Calculated properties

Calculations on Pd8V3Ti (C2/m, No. 12) with PBEsol (remark: doubtful: it relaxed to a cell whose proportions differ from the given one's by over 8%) yield a cell volume per atom of 14.1 Å3/atom.

With PBEsol, we obtain for AlWTaTi (F-43m, No. 216) a cell volume per atom of 16.1 Å3/atom.

Calculations on Ti8Si2C3N (Cm, No. 8) with HSE06 yield a cell volume per atom of 12.3 Å3/atom.

With r²SCAN, we obtain for Ba3GeO (Pnma, No. 62) a cell volume per atom of 31.1 Å3/atom.

Calculations on AgZr4 (I4/mmm, No. 139) with PET-OMat-S (machine-learned potential) yield a cell volume per atom of 22.0 Å3/atom.

With r2SCAN+D3(BJ), we obtain for AgSr2O2Br (R-3m, No. 166) a cell volume per atom of 22.8 Å3/atom.

With HSE06, we obtain for Al2SSe2 (Imm2) a cell volume per atom of 24.5 Å3/atom.

With HSE06, we obtain for PdNiSi2 (P4mm, No. 99) a cell volume per atom of 12.7 Å3/atom.

Calculations on Ag3Au2 (R-3m, No. 166) with r2SCAN+SOC yield a cell volume per atom of 17.3 Å3/atom.

Calculations on Ti2TaW2Mo4 (C2/m) with PBEsol yield a cell volume per atom of 15.6 Å3/atom.

With optPBE-vdW, we obtain for In4PAsBi2 (Amm2, No. 38) a cell volume per atom of 34.1 Å3/atom.

With LDA, we obtain for MgCa3O4 (Cmmm, No. 65) a cell volume per atom of 12.1 Å3/atom.

Calculations on alpha-GaAgO2 (R-3m, No. 166) with PBEsol yield a cell volume per atom of 11.9 Å3/atom. When GaAgO2 (Pna21) is measured, the volume is 13.59 Å³/atom (293 K, diffraction).

With PBEsol, we obtain for WCs2OBr5 (I4mm, No. 107) a cell volume per atom of 32.2 Å3/atom.

Calculations on Bi2Sn2Ca (R-3m, No. 166) with PET-OMat-S (machine-learned potential) yield a cell volume per atom of 33.4 Å3/atom.

Calculations on AlIrBaO6 (P312, No. 149) with PBEsol yield a cell volume per atom of 14.1 Å3/atom.